DFT results

- tetragonal Y$_{2}$Ru$_{3}$Si$_{3}$ in P4/nmm: r²SCAN volume 17.5 Å³/atom
- hexagonal Ba$_{9}$Ge$_{3}$N$_{10}$ in P6$_{3}$/m: r²SCAN volume 21.9 Å³/atom
- hexagonal Hf$_{5}$Si$_{3}$N in P6$_{3}$/mcm: r²SCAN volume 16.2 Å³/atom
- Ca3TeSeS in Imm2: r²SCAN+rVV10 volume 26.8 Å³/atom
- Nb3Co4Be7B in Fm-3m: r²SCAN volume 10.2 Å³/atom
- tetragonal RbTa$_{8}$B$_{2}$Te$_{8}$ in P4/m: r²SCAN volume 26.5 Å³/atom
- orthorhombic ZnF$_{2}$·H$_{2}$O in Cmcm: r²SCAN volume 8.8 Å³/atom
- rhombohedral UPtGe in R3m: r²SCAN volume 22.5 Å³/atom; vs experimental value: UPtGe (Imm2): volume 19.36 Å³/atom (diffraction)
- tetragonal K$_{4}$PtSn$_{9}$ in I4mm: r²SCAN+rVV10 volume 37.0 Å³/atom
- trigonal In$_{11}$Ga$_{12}$Ge$_{2}$P$_{23}$ in P3m1: HSE06 volume 23.0 Å³/atom
- orthorhombic CdPd$_{2}$Te$_{6}$ in Pbca: r²SCAN+rVV10 volume 26.5 Å³/atom
- tetragonal Y$_{13}$N$_{15}$ in P4/mmm: r²SCAN volume 15.2 Å³/atom
- tetragonal CsNi$_{32}$Al$_{22}$Te$_{2}$ in P4/mmm: r²SCAN volume 12.8 Å³/atom
- NbMo2O8F in Cc: HSE06+D3 volume 13.5 Å³/atom
- orthorhombic K$_{6}$Na$_{3}$Al$_{3}$Sb$_{2}$As$_{4}$ in Ibam: r²SCAN+rVV10 volume 28.5 Å³/atom
- HfNbO4 in P21/c, No. 14, spin-unpolarized: r²SCAN volume 12.0 Å³/atom
- monoclinic CsRuIr$_{2}$As$_{3}$ in P2$_{1}$/m: r²SCAN volume 24.9 Å³/atom
- tetragonal LaPdAsO in P4/nmm: r²SCAN volume 18.8 Å³/atom
- hexagonal Zr$_{2}$W$_{3}$Re in P6$_{3}$/mmc: r²SCAN volume 18.2 Å³/atom
- TaW10Mo3As in P4mm: r²SCAN volume 16.0 Å³/atom
- monoclinic Sn$_{3}$As$_{2}$O in Cm: r²SCAN volume 23.6 Å³/atom
- cubic V$_{4}$Mn$_{3}$Al in Im$\bar{3}$m: r²SCAN volume 13.8 Å³/atom
- monoclinic MnO(SeO$_{4}$) in C2/c: r²SCAN+U+rVV10 volume 11.8 Å³/atom
- orthorhombic ScHfAl in Cmmm, nonmagnetic calculation: r²SCAN volume 20.5 Å³/atom
- tetragonal Ta$_{4}$Co$_{5}$Sb$_{5}$ in I$\bar{4}$: r²SCAN volume 18.1 Å³/atom
- tetragonal NaCu$_{4}$Zn$_{5}$Sn$_{2}$ in P4/mbm: r²SCAN volume 15.7 Å³/atom
- Cu2SiS3 in Imm2: HSE06 volume 17.8 Å³/atom
- tetragonal Cu$_{3}$Ag in P4/nmm: r²SCAN volume 12.9 Å³/atom
- trigonal BPH in P3m1: r²SCAN volume 11.2 Å³/atom
- Au2Al3Pb in P4/nmm: r²SCAN volume 19.8 Å³/atom
- In2Ga4O9 in P-3c1: r²SCAN volume 10.7 Å³/atom
- Ba2ZnPoO6 in Fm-3m: r²SCAN volume 14.3 Å³/atom